Calculated properties

Within r²SCAN+rVV10, CrSI (Pmmn) is found to have an atomic volume of 25.6 Å^3/atom.
Ti2Nb3 (I4/mmm) was studied in DFT (PBE), where its B0 equals 139 GPa.
Within r2SCAN meta-GGA, NaGa2H7 (C2/c) is found to have a mass density of 1.86 g/cm^3 and an atomisation energy per atom of 2.35 eV/atom.
CeWFeB6 (Imm2) (no spin) was studied in r2SCAN meta-GGA, where its atomic volume equals 9.7 Å^3/atom.
MgCuBe (Cmcm) was studied in r2SCAN meta-GGA, where its ΔHf equals -0.09 eV/atom.
barium monogermanide (BaGe) (Cmcm) was studied in r2SCAN meta-GGA, where its calculated band gap equals 0.00 eV.
Within r2SCAN meta-GGA, Ca3Mn2O7 (Cmc21) is found to have a maximum local magnetic moment of 2.40 μ_B, a spontaneous magnetization of 0.00 T and a FM stabilisation energy against the most favourable competing order of -42 meV per magnetic atom.
Within r²SCANh, calcium zinc oxysulfide (CaZnOS) (R3m) is found to have a calculated direct band gap of 3.91 eV, a mass density of 3.67 g/cm^3 and a decomposition energy (negative if stable) of 20 meV atom⁻¹. Experimentally, CaZnOS (hexagonal, P63mc) has a band gap of 3.7 eV and a density of 3.66 g/cm³ (calculated from lattice parameters).
Within DFT (PBE), AgAuF8 (R-3) is found to have an atomic volume of 14.0 Å^3/atom.
As2PoTe2 (C2/m) was studied in r²SCAN+rVV10, where its mass density equals 6.83 g/cm^3 and its atomisation energy per atom equals 2.70 eV/atom.
Sr2CdWO6 (R-3) was studied in r²SCAN+rVV10, where its ΔHf equals -2.68 eV/atom.
Within r²SCAN+rVV10, tungsten(IV) sulfide (WS2) (R-3m) is found to have a mass density of 7.21 g/cm^3, a decomposition energy (negative if stable) of 15 meV atom⁻¹ and an atomisation energy per atom of 5.75 eV/atom. Experiment gives WS2 (P63/mmc) a cohesive energy of 5.78 eV per atom. Experiment gives WS2 (hexagonal, P63/mmc) a density of 7.5 g/cm³ (298 K).
niobium dioxide fluoride (NbO2F) (P3m1) was studied in r2SCAN meta-GGA, where its atomic volume equals 16.4 Å^3/atom.
Within r²SCAN+rVV10, B2H5Cl (P21) is found to have a crystal lattice energy of 30.3 kJ/mol.
Within DFT (PBE), spinel zinc manganese oxide is found to have a mass density of 5.12 g/cm^3, a decomposition energy (negative if stable) of -16 meV atom⁻¹ and an atomisation energy per atom of 4.67 eV/atom. In experiments on it, the density is 5.2 g/cm³ (hetaerolite).
Within r²SCAN+rVV10, CsKGe2Cl6 (Fm-3m) is found to have an atomic volume of 28.2 Å^3/atom.
MgFe3O6 (R3) was studied in r²SCAN+U, where its net magnetization equals 0.40 Bohr magnetons per atom.
vanadium trifluoride (VF3) (R-3c) was studied in a test of r²SCAN+U+rVV10's magnetic order (no splitting calculated), where its average altermagnetic splitting ⟨ΔE⟩ from HSE06 equals 0.000 eV.
cubic barium sulphate was studied in HSE06 hybrid DFT, where its calculated direct band gap equals 6.15 eV.
Within DFT (PBE), CrFe4Si3 (Im-3m) is found to have a maximum local magnetic moment of 1.76 μ_B, a spontaneous magnetization of 0.00 T and a FM stabilisation energy against the most favourable competing order of -8 meV per magnetic atom.
Within r2SCAN meta-GGA, SrSn2As2 (P-3m1) is found to have an atomic volume of 29.9 Å^3/atom. Experimentally, SrSn2As2 (R3m) has a volume of 27.27 Å³/atom (diffraction).
Within r²SCAN+rVV10, Li3RhSi (R3m) is found to have a ΔHf of -0.44 eV/atom.
CaAgBi (Pnma) was studied in r²SCAN+rVV10, where its net magnetization equals 0.00 Bohr magnetons per atom.
Within HSEsol, scheelite-type SrZnF4 is found to have a calculated band gap of 7.54 eV.